Computed values

We ran linear response in r2SCAN on Dy₂Pd₂In [P4/mbm, no. 127] and found that its λ is 0.39.
When copper germanium selenide [Cc, no. 9] is calculated with hybrid DFT (HSE06), the computed VBM–CBM gap is 0.5 eV. In experiments on it, the band gap is 0.81 eV (300 K, optical absorption edge).
We ran Ziman's formula (on r2SCAN's electron-phonon coupling, with PBEsol's spin-orbit correction) on Ti3Ta2C4 [P-3m1] (spin-orbit: if heavy) and found that its r2SCAN phonon-limited temperature coefficient of resistivity α at 300 K with any correction for spin-orbit coupling is 0.497 % per K.
We ran r2SCAN+rVV10 on the Pd₇InGa₂ (103) surface [I4/mmm, no. 139] and found that its specific surface energy is 1.7 J m-2.
When Sc₂RuGe₂ [P4/mbm, no. 127] is calculated with DFT (r2SCAN), the E_f is -0.8 eV/atom.
We ran Boltzmann equation in r2SCAN on AgIn₅Se₈ [P4̄2m, no. 111] and found that its fraction of the phonon thermal conductivity carried by interband tunneling at 300 K (r2SCAN BTE) is 5.36 %, its κL anisotropy (max/min) at 300 K from the r²SCAN phonon BTE is 2.47, its lowest principal lattice thermal conductivity at 300 K from the phonon Boltzmann equation with r2SCAN force constants is 1.03 W/m·K, its mean relative phonon linewidth at 300 K (BTE, r2SCAN) is 1.96 % and its average lattice thermal conductivity at 300 K (r2SCAN) is 2.04 W/m·K.
We ran DFT (r2SCAN) on the Ca₂Fe₂N₃ (111) surface [C2/m, no. 12] and found that its specific surface energy is 1.1 J m-2.
When Zn₃InAlSe₆ [R3, no. 146] is calculated with r2SCAN+rVV10, the ρ_calc is 5.04 g/cm³, the energy above the convex hull of competing phases is 20 meV per atom and the energy of cohesion is 3.34 eV/atom.